Simulation summary

GeSnO4 (P21/c) by rigid-ion Morse (force field) -> Voigt–Reuss–Hill shear modulus 137.1 GPa, Young's modulus (Voigt–Reuss–Hill average) 346.4 GPa
InGaAlN3 (Cm) by DFT (PBEsol) -> Voigt–Reuss–Hill shear modulus 88.19 GPa, Young's modulus (Voigt–Reuss–Hill average) 226.2 GPa, Poisson's ratio (Voigt–Reuss–Hill average) 0.282, H_V (empirical estimate) 13.32 GPa, isotropic aggregate V_P 7.124 km s⁻¹
Ga4AsP3 (P-43m) by DFT (PBE) -> Voigt–Reuss–Hill shear modulus 48.43 GPa, Young's modulus (Voigt–Reuss–Hill average) 118.8 GPa, mixing energy relative to GaAs and GaP in the F-43m structure 7.357 meV per atom, Poisson's ratio (Voigt–Reuss–Hill average) 0.226, H_V (empirical estimate) 7.314 GPa, isotropic aggregate V_P 5.637 km s⁻¹
ZnSiN2 (R3m) by MACE-MPA-0 (machine-learned potential) -> Voigt–Reuss–Hill shear modulus 86.77 GPa, Young's modulus (Voigt–Reuss–Hill average) 221.1 GPa, stiffness matrix element C11 294.4 GPa, stiffness matrix element C12 105.5 GPa, stiffness matrix element C13 75.48 GPa, stiffness matrix element C33 368.4 GPa
NaW7 (P-4m2) by PET-OMAD-S (machine-learned potential) -> Voigt–Reuss–Hill shear modulus 92.66 GPa, Young's modulus (Voigt–Reuss–Hill average) 248.2 GPa, highest Γ-point phonon frequency of the simulation cell 434.5 cm-1, enthalpy of mixing ΔH_mix with respect to pure Pm-3n sodium and Pm-3n tungsten 535.9 meV per atom
Zn2CdHg3S3Te3 (Cm) by Stillinger-Weber (force field) -> Voigt–Reuss–Hill shear modulus 23.89 GPa, Young's modulus (Voigt–Reuss–Hill average) 63.59 GPa, highest Γ-point phonon frequency of the simulation cell 394.1 cm-1, mixing energy relative to CdHgSTe and ZnHgSTe in the R3m structure -0.909 meV per atom, Poisson's ratio (Voigt–Reuss–Hill average) 0.331, isotropic aggregate V_P 3.762 km s⁻¹
HgZrS3 (R-3c) by MACE-MPA-0 (machine-learned potential) -> Voigt–Reuss–Hill shear modulus 24.90 GPa, Young's modulus (Voigt–Reuss–Hill average) 67.12 GPa, stiffness matrix element C11 121.6 GPa, stiffness matrix element C12 64.04 GPa, stiffness matrix element C13 54.82 GPa, stiffness matrix element C33 85.21 GPa
InGa3AlBP6 (P1) by GFN1-xTB (tight binding) -> Voigt–Reuss–Hill shear modulus 40.94 GPa, Young's modulus (Voigt–Reuss–Hill average) 104.7 GPa, highest Γ-point phonon frequency of the simulation cell 519.6 cm-1, Poisson's ratio (Voigt–Reuss–Hill average) 0.279, H_V (empirical estimate) 6.183 GPa, isotropic aggregate V_P 6.033 km s⁻¹
Si5CGe4 (Imm2) by MACE-MPA-0 (machine-learned potential) -> Voigt–Reuss–Hill shear modulus 35.01 GPa, Young's modulus (Voigt–Reuss–Hill average) 90.15 GPa
CaCl2 (P-3m1) by PET-MAD-S 1.6+D3(BJ) (machine-learned potential) -> Voigt–Reuss–Hill shear modulus 9.98 GPa, Young's modulus (Voigt–Reuss–Hill average) 25.20 GPa, Poisson's ratio (Voigt–Reuss–Hill average) 0.263
Ga3SbS4 (I4/mmm) by DFT (PBEsol) -> Voigt–Reuss–Hill shear modulus 24.95 GPa, Young's modulus (Voigt–Reuss–Hill average) 67.13 GPa, stiffness matrix element C11 127.1 GPa, stiffness matrix element C12 41.55 GPa, stiffness matrix element C13 45.98 GPa, stiffness matrix element C33 128.9 GPa
rock salt NaF (Fm-3m) by PET-MAD-S 1.6 (machine-learned potential) -> Voigt–Reuss–Hill shear modulus 34.12 GPa, Young's modulus (Voigt–Reuss–Hill average) 84.43 GPa, stiffness matrix element C11 118.9 GPa, stiffness matrix element C12 20.84 GPa, stiffness matrix element C44 26.68 GPa, Poisson's ratio (Voigt–Reuss–Hill average) 0.237; vs experiment: shear modulus = 31 GPa (polycrystal, 298 K), Young's modulus = 76 GPa, C11 = 97.1 GPa (300 K), C12 = 23.8 GPa (NaCl type, single crystal, 300 K), C44 = 28 GPa (villiaumite, single crystal, 298 K), Poisson's ratio = 0.24 (single crystal, 300 K, isotropic average of handbook single-crystal elastic constants)
TiCuAl4 (P4/nmm) by PET-OMAD-S (machine-learned potential) -> Voigt–Reuss–Hill shear modulus 28.41 GPa, Young's modulus (Voigt–Reuss–Hill average) 76.90 GPa, stiffness matrix element C11 104.3 GPa, stiffness matrix element C12 81.10 GPa, stiffness matrix element C13 77.42 GPa, stiffness matrix element C33 106.2 GPa
Y3Sc3FeP2 (Amm2) by PET-OMat-S (machine-learned potential) -> Voigt–Reuss–Hill shear modulus 34.22 GPa, Young's modulus (Voigt–Reuss–Hill average) 87.83 GPa, highest Γ-point phonon frequency of the simulation cell 262.2 cm-1, Poisson's ratio (Voigt–Reuss–Hill average) 0.283, isotropic aggregate V_P 4.991 km s⁻¹, isotropic aggregate V_S 2.744 km s⁻¹
β-Sn3N4 by DFT (PBEsol) -> Voigt–Reuss–Hill shear modulus 31.38 GPa, Young's modulus (Voigt–Reuss–Hill average) 86.27 GPa, stiffness matrix element C11 142.8 GPa, stiffness matrix element C12 108.9 GPa, stiffness matrix element C13 71.42 GPa, stiffness matrix element C33 257.8 GPa; vs experiment: Sn3N4 (γ, spinel, Fd-3m): shear modulus = 64 GPa (nanoindentation)
NaLiCu2Se2 (P4mm) by PET-OMAD-S (machine-learned potential) -> Voigt–Reuss–Hill shear modulus 16.14 GPa, Young's modulus (Voigt–Reuss–Hill average) 41.74 GPa, stiffness matrix element C11 99.14 GPa, stiffness matrix element C12 13.63 GPa, stiffness matrix element C13 25.51 GPa, stiffness matrix element C33 28.07 GPa
Sn2GeS3Se3 (P31m) by PBE+D3(BJ) -> Voigt–Reuss–Hill shear modulus 21.35 GPa, Young's modulus (Voigt–Reuss–Hill average) 53.49 GPa, highest Γ-point phonon frequency of the simulation cell 322.1 cm-1, mixing energy relative to GeSSe and SnSSe in the P3m1 structure 12.54 meV per atom, Poisson's ratio (Voigt–Reuss–Hill average) 0.253
SnGe3Si2N8 (Pm) by SevenNet-0+D3(BJ) (machine-learned potential) -> Voigt–Reuss–Hill shear modulus 64.58 GPa, Young's modulus (Voigt–Reuss–Hill average) 169.0 GPa
diamond (C) by DFT (PBE) -> Voigt–Reuss–Hill shear modulus 519.3 GPa, Young's modulus (Voigt–Reuss–Hill average) 1115 GPa, stiffness matrix element C11 1053 GPa, stiffness matrix element C12 126.4 GPa, stiffness matrix element C44 560.3 GPa, Poisson's ratio (Voigt–Reuss–Hill average) 0.073; vs experiment: shear modulus = 534.3 GPa (diamond, Brillouin scattering), Young's modulus = 1000 GPa (diamond, type IIa), C11 = 1076 GPa (diamond, single crystal, 298 K, adiabatic), C12 = 125 GPa (diamond, 300 K), C44 = 550 GPa (diamond), Poisson's ratio = 0.07 (diamond, indenter)
WMoN2 (P63/mmc) by PET-MAD-S 1.6 (machine-learned potential) -> Voigt–Reuss–Hill shear modulus 162.6 GPa, Young's modulus (Voigt–Reuss–Hill average) 414.4 GPa, stiffness matrix element C11 495.4 GPa, stiffness matrix element C12 200.6 GPa, stiffness matrix element C13 188.0 GPa, stiffness matrix element C33 618.6 GPa
In3P2As (Pm) by PET-OMat-S (machine-learned potential) -> Voigt–Reuss–Hill shear modulus 29.34 GPa, Young's modulus (Voigt–Reuss–Hill average) 74.52 GPa
PtPdGe2 (Pmc21) by PET-OMat-S (machine-learned potential) -> Voigt–Reuss–Hill shear modulus 46.67 GPa, Young's modulus (Voigt–Reuss–Hill average) 125.2 GPa, Poisson's ratio (Voigt–Reuss–Hill average) 0.342, isotropic aggregate V_P 4.187 km s⁻¹, isotropic aggregate V_S 2.053 km s⁻¹, elastic Debye temperature θ_D 268.3 K
rock salt PbSe by AM05 -> Voigt–Reuss–Hill shear modulus 28.59 GPa, Young's modulus (Voigt–Reuss–Hill average) 72.01 GPa, stiffness matrix element C11 126.3 GPa, stiffness matrix element C12 11.61 GPa, stiffness matrix element C44 17.22 GPa, Poisson's ratio (Voigt–Reuss–Hill average) 0.259; vs experiment: shear modulus = 25.3 GPa (300 K, ultrasonic pulse-echo), Young's modulus = 64.8 GPa, C11 = 123.7 GPa (300 K), C12 = 19.3 GPa (rock salt, 298 K), C44 = 15.91 GPa (298 K), Poisson's ratio = 0.29 (300 K, from measured sound speeds, ultrasonic pulse-echo)
HfZrTi2S8 (P2/m) by PBE+D3(BJ) -> Voigt–Reuss–Hill shear modulus 30.61 GPa, Young's modulus (Voigt–Reuss–Hill average) 73.42 GPa, Poisson's ratio (Voigt–Reuss–Hill average) 0.200
ZrTa2Si6 (C222) by MACE-MPA-0 (machine-learned potential) -> Voigt–Reuss–Hill shear modulus 128.2 GPa, Young's modulus (Voigt–Reuss–Hill average) 319.3 GPa, Poisson's ratio (Voigt–Reuss–Hill average) 0.245, isotropic aggregate V_P 7.051 km s⁻¹, isotropic aggregate V_S 4.096 km s⁻¹, elastic Debye temperature θ_D 548.5 K
Os2Ru2GeSn3 (P1) by MACE-MPA-0 (machine-learned potential) -> Voigt–Reuss–Hill shear modulus 75.80 GPa, Young's modulus (Voigt–Reuss–Hill average) 196.5 GPa, highest Γ-point phonon frequency of the simulation cell 231.8 cm-1, mixing energy relative to Ru4GeSn3 and Os4GeSn3 in the R3 structure -7.355 meV per atom, Poisson's ratio (Voigt–Reuss–Hill average) 0.296, isotropic aggregate V_P 4.562 km s⁻¹
TiMo6 (C2/m) by PET-OMat-S (machine-learned potential) -> Voigt–Reuss–Hill shear modulus 87.73 GPa, Young's modulus (Voigt–Reuss–Hill average) 233.1 GPa, Poisson's ratio (Voigt–Reuss–Hill average) 0.329, isotropic aggregate V_P 6.055 km s⁻¹, isotropic aggregate V_S 3.059 km s⁻¹, elastic Debye temperature θ_D 407.1 K
AlAg (P4/mmm) by EAM (force field) -> Voigt–Reuss–Hill shear modulus 30.02 GPa, Young's modulus (Voigt–Reuss–Hill average) 82.20 GPa, enthalpy of mixing ΔH_mix with respect to pure Fm-3m aluminum and Fm-3m silver -38.34 meV per atom, Poisson's ratio (Voigt–Reuss–Hill average) 0.369, isotropic aggregate V_P 4.653 km s⁻¹, isotropic aggregate V_S 2.118 km s⁻¹
In5GaAl4Sb10 (Pm) by PET-OMAD-S (machine-learned potential) -> Voigt–Reuss–Hill shear modulus 23.06 GPa, Young's modulus (Voigt–Reuss–Hill average) 59.18 GPa, highest Γ-point phonon frequency of the simulation cell 310.4 cm-1, mixing energy relative to Ga3Al2Sb5 and In3Al2Sb5 in the Cm structure 2.117 meV per atom
Ti2AlAs (Imm2) by MACE-MPA-0 (machine-learned potential) -> Voigt–Reuss–Hill shear modulus 48.87 GPa, Young's modulus (Voigt–Reuss–Hill average) 131.1 GPa, Poisson's ratio (Voigt–Reuss–Hill average) 0.341, isotropic aggregate V_P 6.371 km s⁻¹, isotropic aggregate V_S 3.131 km s⁻¹, elastic Debye temperature θ_D 411.5 K
Cu3AgIn4S8 (C2) by SevenNet-0+D3(BJ) (machine-learned potential) -> Voigt–Reuss–Hill shear modulus 14.12 GPa, Young's modulus (Voigt–Reuss–Hill average) 39.38 GPa, highest Γ-point phonon frequency of the simulation cell 323.6 cm-1, mixing energy relative to AgInS2 and CuInS2 in the Ama2 structure -0.408 meV per atom, Poisson's ratio (Voigt–Reuss–Hill average) 0.394, isotropic aggregate V_P 4.078 km s⁻¹
MgZn4SSe4 (R3m) by PET-OMat-S+D3(BJ) (machine-learned potential) -> Voigt–Reuss–Hill shear modulus 24.56 GPa, Young's modulus (Voigt–Reuss–Hill average) 65.03 GPa, stiffness matrix element C11 101.6 GPa, stiffness matrix element C12 43.66 GPa, stiffness matrix element C13 37.39 GPa, stiffness matrix element C33 113.1 GPa